First-principles data

We ran r2SCAN+rVV10 on Li2ReCl6 [R-3, no. 148] and found that its total magnetic moment per atom is 0.33 μB/atom.
We ran r2SCAN+D3(BJ) on CdCuVO4 [Cm] and found that its total magnetic moment per atom is 0.17 μB/atom.
We ran DFT-r2SCAN on V2Se5 [P21/m] and found that its total magnetic moment per atom is 0.19 μB/atom.
When Fe5Pt [Cmmm] is calculated with TM, the total magnetic moment per atom is 2.30 μB/atom.
When FeIn [Pm-3m] is calculated with mTASK, the total magnetic moment per atom is 1.32 μB/atom.
We ran MS-PBEl on Fe5Ga [Cmmm, no. 65] ((001) biaxial strain, ε = +0.8%) and found that its total magnetic moment per atom is 2.05 μB/atom.
We ran DFT-PBEsol on Sr2NiO3 [Immm, no. 71] and found that its total magnetic moment per atom is 0.03 μB/atom.
We ran DFT-PBEsol on Ba2SrRuO6 [I4/m] (-1.5% biaxial strain in the (001) plane) (remark: not the ground state) and found that its total magnetic moment per atom is 0.20 μB/atom.
When CePdBi [P6_3/mmc, no. 194] (using the CePdSb cell parameters) is calculated with PBEsol+SOC, the total magnetic moment per atom is 0.32 μB/atom.
When PtNO2F6 [Cmmm, no. 65] (2 GPa) is calculated with r2SCAN+D3(BJ), the total magnetic moment per atom is 0.10 μB/atom.
When InMnVH6 [P312, no. 149] is calculated with DFT-PBEsol, the total magnetic moment per atom is 0.11 μB/atom.
In experiments on LaFeO3 (orthorhombic perovskite, Pnma) at ambient pressure, the saturation moment per atom is 0.0088 μB (single crystal, in a saturating field, weak ferromagnetic moment of canted antiferromagnet). We ran DFT-HSE06 on rhombohedral LaFeO3 (5 GPa) and found that its total magnetic moment per atom is 1.00 μB/atom.
We ran DFT-r2SCAN on BaOsAsO6 [P312, no. 149] (remark: not the ground state; doubtful: two programs disagree under PBEsol) and found that its total magnetic moment per atom is 0.33 μB/atom.
We ran HSE12s on V3In [Pm-3n, no. 223] (using the Ta3In cell parameters) and found that its total magnetic moment per atom is 1.51 μB/atom.
We ran PBEsol+SOC on Sr2Cr2OSe2F2 [I4/mmm] (at 12 GPa) and found that its total magnetic moment per atom is 0.79 μB/atom.
We ran rMS-RPBEl on Co5As [Cmmm, no. 65] and found that its total magnetic moment per atom is 1.11 μB/atom.
We ran DFT-HSE06 on Ni5In [P-62m, no. 189] and found that its total magnetic moment per atom is 0.56 μB/atom.
We ran DFT-PBEsol on Mn6SSe2Te3 [Pm, no. 6] (remark: not the ground state) and found that its total magnetic moment per atom is 2.41 μB/atom.
We ran DFT-HSE06 on KSmTe2 [R-3m, no. 166] and found that its total magnetic moment per atom is 1.25 μB/atom.
We ran DFT-PBEsol on RhNiCu2 [Pmm2] and found that its total magnetic moment per atom is 0.19 μB/atom.
We ran DFT-PBEsol on Ba2HfFeO6 [Fm-3m] and found that its total magnetic moment per atom is 0.20 μB/atom.
When TiMoPt6 [P4/mmm] is calculated with BLYP, the total magnetic moment per atom is 0.22 μB/atom.
We ran DFT-PBEsol on NiRh2 [Immm] (on the lattice of IrRh2) and found that its total magnetic moment per atom is 0.16 μB/atom.
We ran DFT (LDA) on PtNi5 [Cmmm] (on the lattice of CoNi5) and found that its total magnetic moment per atom is 0.52 μB/atom.
In experiments on unstrained Cu2MnSnS4 (I-42m), the saturation moment per atom is 0.5875 μB (in a saturating field, 1.4 K, vibrating-sample magnetometry). We ran DFT-PBEsol on stannite Cu2MnSnS4 [I-42m, no. 121] ((110) biaxial strain, ε = +1.5%) and found that its total magnetic moment per atom is 0.60 μB/atom.
We ran DFT-PBEsol on Nb3Co2Ga3 [P-62m] and found that its total magnetic moment per atom is 0.20 μB/atom.
When Heusler MnPd2In is calculated with DFT-PBEsol, the total magnetic moment per atom is 1.04 μB/atom.
We ran mBJ on Ca2LaRuO6 [P-1, no. 2] (using the Ba2LaRuO6 cell parameters) and found that its total magnetic moment per atom is 0.30 μB/atom.
We ran MS-B86bl on Mg2CoPtCu4 [I4/mmm, no. 139] (remark: not the ground state) and found that its total magnetic moment per atom is 0.20 μB/atom.
When ZrTiPbO2 [Cmcm, no. 63] is calculated with r2SCAN+rVV10, the total magnetic moment per atom is 0.22 μB/atom.
When Ti3AuN [Pm-3m, no. 221] is calculated with MS1, the total magnetic moment per atom is 0.21 μB/atom.
When MgCeSn [I4/mmm] is calculated with DFT-r2SCAN, the total magnetic moment per atom is 0.39 μB/atom.